First-principles data

| Formula | Symmetry | Case | Theory | Result | experiment |
|---|---|---|---|---|---|
| TiRhPdCu | Pmmm | on the lattice of ZrRhPdCu | LDA | D(E) averaged from about 0.2 eV below to about 0.2 eV above E$_F$ 0.331 states/eV per atom; average Fermi velocity 2.850 10⁵ m/s | - |
| Y-Rh-Sn compound YRh$_2$Sn | I4/mmm, #139 | - | vdW-DF2 | D(E) averaged from about 0.2 eV below to about 0.2 eV above E$_F$ 0.536 states/eV per atom; average Fermi velocity 4.375 10⁵ m/s | - |
| HfIr$_2$B$_2$ (hafnium iridium boride) | I4/mmm, #139 | constrained to the HfCo$_2$B$_2$ lattice | PBEsol | D(E) averaged from about 0.2 eV below to about 0.2 eV above E$_F$ 0.379 states/eV per atom | - |
| WC-type NbN | P-6m2 | -2% biaxial strain in the (10-10) plane | PBEsol | D(E) averaged from about 0.2 eV below to about 0.2 eV above E$_F$ 0.126 states/eV per atom; directionally averaged bare plasma frequency 2.073 eV; ρ × λ (directional average) 45.39 10⁻¹⁶ Ω m²; strain energy E$_s$ 20.52 meV per atom; ⟨σ$_∥$⟩ (tension positive) -15.98 GPa | NbN (Fm-3m): plasma energy 9.15 eV (film, Drude-Lorentz fit to a published dielectric function) |